Simulation summary

PtIrGeSi (#6), (010) in-plane biaxial strain of +1.5% by r2SCAN+rVV10 => N(E) within ~0.2 eV of EF 0.172 states/eV per atom
Mn5Ni (#38), uniaxial strain ε = +2% along [010] by BEEF-vdW => N(E) within ~0.2 eV of EF 1.357 states/eV per atom
CH7P7O4 (#7), at a pressure of 3 GPa by HSEsol => theoretical Eg 1.75 eV
CrSn12 (#204) by DFT (PBEsol) => ΔEf 0.07 eV/atom
Ca4TaNbO9 (#158) by DD-r2SCANH => theoretical direct band gap 6.886 eV
beta-tin (#141), uniaxial strain ε = +2.4% along [001] by SCAN => theoretical Eg 0.00 eV [lab value: unstrained Sn (I41/amd): band gap = 0 eV (a metal, no gap)]
InBPAs (#31) by DFT (PBEsol) => lowest ω_opt(Γ) (< 0 if imaginary) 49.92 1/cm
Pd2NiSn (#129) by HSE12 => mean atomic volume 14.7 A^3/atom
indium monotelluride (#225) by AM05 => mean atomic volume 29.8 A^3/atom [lab value: volume = 29.22 Å³/atom (diffraction)]
SrTi2HfO6 (#187), same cell size and shape as SrAl2HfO6 by DFT (PBEsol) => N(E) within ~0.2 eV of EF 0.843 states/eV per atom, spin polarization P close to the Fermi level 83.99 %, maximum local spin moment 0.789 Bohr magnetons
Bi6GeTe3Se2 (#12) by DFT-LDA => N(E) within ~0.4 eV of EF 0.505 states/eV per atom
TiMn2In (#123) by WC (remark: doubtful) => N(E) within ~0.2 eV of EF 0.517 states/eV per atom, mean magnitude of the group velocity on the Fermi surface 2.291 10⁵ m/s, spin polarization P close to the Fermi level -53.03 %, maximum local spin moment 1.979 Bohr magnetons